DFT results

formula; space group; system; measured; method; result
LaYAl2O6; Imm2; -; -; DFT-PBEsol; "lattice constant a 5.296 Å; lattice constant b 7.480 Å; lattice constant c 5.321 Å; density 5.953 g/cm³; mean distance to the nearest neighbour 1.983 Å; shortest distance from La to its first shell of neighbours 2.343 Å"
CuMg2; Fddd; +1% uniaxial strain along [010]; CuMg2 (Fddd): a = 5.284, b = 9.07, c = 18.25 Å (diffraction, on the paper's own axes); DFT (r2SCAN); "lattice constant a 5.186 Å; lattice constant b 9.038 Å; lattice constant c 18.20 Å; density 3.493 g/cm³; mean distance to the nearest neighbour 2.670 Å; shortest distance from Mg to its first shell of neighbours 2.701 Å"